Simulation summary

LDA gives β-silicon nitride (under uniaxial strain of -1.6% in the [0001] direction) a calculated E_g (direct) of 4.484 eV. When unstrained Si3N4 (Fd-3m) is measured, the band gap is 5.05 eV.
PBEsol0 predicts that zinc germanium nitride (ZnGeN2) (R3m, no. 160) has a calculated E_g (direct) of 1.158 eV. Experiment gives ZnGeN2 (orthorhombic, Pna21) a band gap of 3.3 eV (direct).
GW (G0W0 from PBE) predicts that hexagonal lanthanum oxide has a calculated E_g (direct) of 5.275 eV. Experimentally, La2O3 (C-form, Ia-3) has an optical gap of 5.6 eV (film, onset of strong absorption, UV absorption edge).
HSEsol gives TiGeSi2O8 (P3m1, no. 156) (external pressure of 10 GPa) a calculated E_g (direct) of 6.365 eV.
HSE06@PBE predicts that a sheet of MoO3 (+2.4% biaxial strain in its plane) has a calculated E_g (direct) of 4.564 eV.
LDA gives InGaAl2O6 (Cm, no. 8) (biaxially strained by +3% in the (010) plane) a calculated E_g (direct) of 2.474 eV.
HSE06@PBE gives SnZnO2 (P4mm) a calculated E_g (direct) of 2.451 eV.
revPBE+D3(BJ) predicts that boron subphosphide (B6P) (R-3m, no. 166) (biaxially strained by -2% in the (10-10) plane) has a calculated E_g (direct) of 2.454 eV.
GW (G0W0 from PBE) predicts that Ge2Si (P3m1, no. 156) (biaxially strained by +1.5% in the (0001) plane) has a calculated E_g (direct) of 0.756 eV.
GW (G0W0 from PBE) predicts that Mg2SnGeO6 (R3, no. 146) has a calculated E_g (direct) of 5.499 eV.
rev-vdW-DF2 predicts that hydrogen fluoride (HF) (Cmc2_1, no. 36) has a calculated E_g (direct) of 7.765 eV.
HSE06@PBE predicts that tantalum pentoxide (Ta2O5) (Pmmn, no. 59) has a calculated E_g (direct) of 4.624 eV. In experiments on Ta2O5 (Amm2), the band gap is 4.0 eV (powder, diffuse reflectance).
GW (G0W0 from PBE) predicts that HfSSe (C2/m, no. 12) has a calculated E_g (direct) of 1.400 eV.
WC predicts that K2AgBi (Cmcm, no. 63) (under uniaxial strain of -0.75% in the [100] direction) has a calculated E_g (direct) of 0.955 eV.
PBE0 gives Cu2InGaTe4 (I-4) (-1.5% uniaxial strain along [001]) a calculated E_g (direct) of 1.797 eV. In experiments on Cu2InGaTe4 (alloy, I-42d), the band gap is 1.27 eV (film, optical absorption).
HSE06@PBE predicts that CdZrCSe (P3m1, no. 156) has a calculated E_g (direct) of 1.694 eV.
HSE06 gives Zn5HgSe2Te4 (P3m1, no. 156) (at the lattice parameters of Cd5HgSe2Te4) a calculated E_g (direct) of 0.239 eV.
HSE06@PBE predicts that HfPtS4 (P2/m, no. 10) (under uniaxial strain of -1.5% in the [100] direction) has a calculated E_g (direct) of 1.798 eV.
WC predicts that YAlS3 (Imma, no. 74) has a calculated E_g (direct) of 1.095 eV.
PBE predicts that a free-standing 2D crystal of In2Ga2SSe3 has a calculated E_g (direct) of 1.654 eV.
HSE06 predicts that HfTiO4 (Pmmn) (on the lattice of HfZrO4) has a calculated E_g (direct) of 3.584 eV.
HSE06@PBE predicts that sodium niobate (NaNbO3) (Amm2, no. 38) (uniaxial [010] strain of -3%, laterally clamped) has a calculated E_g (direct) of 4.695 eV. Experimentally, unstrained NaNbO3 (Pbcm) has a smallest direct gap of 4.45 eV (295 K, spectroscopic ellipsometry).
BLYP+D3 gives NaMg4LaSb4 (P2/m) (on the lattice of NaMg4LaBi4) a calculated E_g (direct) of 0.635 eV.
HSE06 predicts that CsLaCl4 (R-3m, no. 166) (external pressure of 4.5 GPa) has a calculated E_g (direct) of 6.171 eV.
HSE06 predicts that Ca6SnGeO2 (P4/mmm, no. 123) has a calculated E_g (direct) of 0.408 eV.
r2SCAN+D3(BJ) gives NaCl-type lanthanum phosphide (remark: doubtful: the gap is so narrow that the bands may be crossed or inverted) a calculated E_g (direct) of 0.308 eV.
WC predicts that SnS2 (Fd-3m) (+1.6% uniaxial strain along [111]) has a calculated E_g (direct) of 1.118 eV. Measurements on unstrained SnS2 (CdI2 type (C6), P-3m1) find a smallest direct gap of 2.88 eV (direct transition, optical absorption).
PBE0@PBE gives BaCaHfZrO6 (I-4) (-0.5% biaxial strain in the (100) plane) a calculated E_g (direct) of 6.418 eV.
HSE06@PBE gives W2MoO9 (P-3m1) (+3% biaxial strain in the (0001) plane, other dimensions held) a calculated E_g (direct) of 2.013 eV.
PBE+D3 predicts that cadmium metastannate (CdSnO3) (R32, no. 155) (biaxially strained by +3% in the (11-20) plane) (remark: doubtful: the gap is so narrow that the bands may be crossed or inverted) has a calculated E_g (direct) of 0.255 eV. As measured, unstrained CdSnO3 (Pnma) has an optical gap of 3.0 eV (at an unstated temperature).
r²SCAN predicts that Ba3B2As4 (P2_12_12_1, no. 19) has a calculated E_g (direct) of 1.815 eV.
HSE06 predicts that InP (P63mc) (on the lattice of InAs) has a calculated E_g (direct) of 0.741 eV. When InP (P63mc) is measured, the band gap is 1.42 eV (nanostructure, 300 K, photoluminescence).